DFT results

Within r²SCAN+rVV10, hexagonal Co3Rh (P-6m2) (at 20 GPa) is found to have a total magnetic moment per atom of 0.00 μB/atom.
Within PBE, orthorhombic W2Ta (Fmmm) (-2.4% biaxial strain in the (001) plane) is found to have a volume of 16.3 Å3/atom.
tetragonal Al2InSc3N6 (P4mm) (+1.6% biaxial strain in the (001) plane, other dimensions held) was studied in PET-MAD-S 1.6 (machine-learned potential), where its ΔE vs. the undeformed cell equals 7.598 meV per atom and its average in-plane stress (σ_xx + σ_yy)/2 (tensile > 0) equals 6.822 GPa.
Within LDA, cubic SnS2 (Fd-3m) is found to have a total energy with respect to the I-42d structure of -110.6 meV per atom.
In the lab, unstrained Pd (Fm-3m) shows a volume of 14.75 Å³/atom (diffraction). cubic Pd (Fm-3m) (+0.5% uniaxial strain along [111]) was studied in RPBE, where its volume equals 15.7 Å3/atom.
antiperovskite PdMn3N (Pm-3m) was studied in SevenNet-0 (machine-learned potential) (remark: not the ground state), where its Voigt–Reuss–Hill shear modulus equals 35.82 GPa, its polycrystalline Young's modulus (Hill) equals 94.46 GPa, its C11 equals 154.1 GPa, its C12 equals 52.97 GPa and its C44 equals 28.37 GPa.
rhombohedral TiFe2PbO6 (R3) was studied in CHGNet 0.3.0 (machine-learned potential), where its C44 equals 28.72 GPa, its VRH Poisson's ratio equals 0.370, its longitudinal sound velocity v_l (polycrystalline) equals 5.384 km/s, its S-wave velocity of the polycrystalline material equals 2.444 km/s and its Debye temperature from elastic constants equals 358.5 K.
Within PET-MAD-S 1.6 (machine-learned potential), tetragonal Ga2TeSe (P4/mbm) is found to have a volume of 26.6 Å3/atom.